{"formula": "rhombohedral barium titanate", "sg": "R3m", "case": "-0.8% axial strain in the [1-100] direction", "xc": "ωB97X", "calculated band-gap energy [eV]": 8.7, "experiment": "unstrained BaTiO3 (tetragonal perovskite): band gap = 3.2 eV (approximate value)"}
{"formula": "scheelite-type strontium molybdate", "sg": "I41/a", "xc": "r2SCANh", "calculated band-gap energy [eV]": 5.0}
{"formula": "lithium hexafluorotitanate", "sg": "P-31m", "case": "shear strain of +2.25% between the [0001] and [1-100] directions", "xc": "DD-r2SCANH", "calculated band-gap energy [eV]": 9.9}
{"formula": "In4NP2Sb", "sg": "P3m1", "xc": "HSE06 hybrid DFT", "calculated band-gap energy [eV]": 0.0}
{"formula": "silver indium telluride", "sg": "P-4m2", "xc": "rVV10", "calculated band-gap energy [eV]": 0.0, "experiment": "AgInTe2 (I-42d): band gap = 1.0 eV"}
{"formula": "MgGa2GeN4", "sg": "Pmm2", "xc": "HSE06 hybrid DFT", "calculated band-gap energy [eV]": 2.3}
{"formula": "W5MoN6", "sg": "P-62m", "xc": "HSE06 hybrid DFT", "calculated band-gap energy [eV]": 0.0}
{"formula": "YCoAl2", "sg": "Cmcm", "case": "+1.5% axial strain in the [100] direction", "xc": "HISS", "calculated band-gap energy [eV]": 0.0}
{"formula": "KB2BiO6", "sg": "R-3", "xc": "GGA-PBEsol", "calculated band-gap energy [eV]": 1.7}
{"formula": "Ru2Ga2Ge", "sg": "P-3m1", "xc": "HSE06 hybrid DFT", "calculated band-gap energy [eV]": 0.0}
{"formula": "ZnAl4Sb4S", "sg": "R3m", "xc": "r2SCAN meta-GGA", "calculated band-gap energy [eV]": 0.7}
{"formula": "ordered MoAs0.5P0.5", "sg": "Imm2", "case": "in the Ta2AsP lattice", "xc": "HSE06 hybrid DFT", "calculated band-gap energy [eV]": 0.0}
{"formula": "AgIn4AlSe8", "sg": "P-42m", "xc": "HSE06 hybrid DFT", "calculated band-gap energy [eV]": 1.4}
{"formula": "FrAu3S2", "sg": "C2/m", "xc": "DD-PBE0", "calculated band-gap energy [eV]": 2.9}
{"formula": "fcc Ir", "sg": "Fm-3m", "xc": "GGA-PBEsol", "calculated band-gap energy [eV]": 0.0, "experiment": "band gap = 0 eV (a metal, no gap)"}
{"formula": "CuAsS", "sg": "Pmn21", "xc": "r2SCAN meta-GGA", "calculated band-gap energy [eV]": 0.0}
{"formula": "Mg2Zn3S4Te", "sg": "R3m", "case": "-0.75% (0001) biaxial strain", "xc": "GW (G0W0 from r2SCAN)", "calculated band-gap energy [eV]": 1.7}
{"formula": "ZnCuAl", "sg": "Ama2", "case": "on the lattice of AuCuAl", "xc": "HSE06 hybrid DFT", "calculated band-gap energy [eV]": 0.0}
{"formula": "ZnWN2", "sg": "P63/mmc", "case": "-0.75% (10-10) biaxial strain", "xc": "HSE06 hybrid DFT", "calculated band-gap energy [eV]": 1.0}
{"formula": "TaIr", "sg": "P4/mmm", "case": "+0.5% uniaxial strain along [100]", "xc": "HSE06 hybrid DFT", "calculated band-gap energy [eV]": 0.0}
{"formula": "ordered Li3As0.5P0.5", "sg": "P-6m2", "case": "superlattice with 1/1 periodicity", "xc": "GGA-PBEsol", "calculated band-gap energy [eV]": 0.5}
{"formula": "ZrTiW4", "sg": "F-43m", "xc": "LAK", "calculated band-gap energy [eV]": 0.0}
{"formula": "Mo4Ir3Pt", "sg": "Cmm2", "xc": "HSE06 hybrid DFT", "calculated band-gap energy [eV]": 0.0}
{"formula": "Sr2CdTeO6", "sg": "Fm-3m", "xc": "HSE06 hybrid DFT", "calculated band-gap energy [eV]": 3.3, "experiment": "Sr2CdTeO6 (P21/c): band gap = 3.8 eV (powder, diffuse reflectance)"}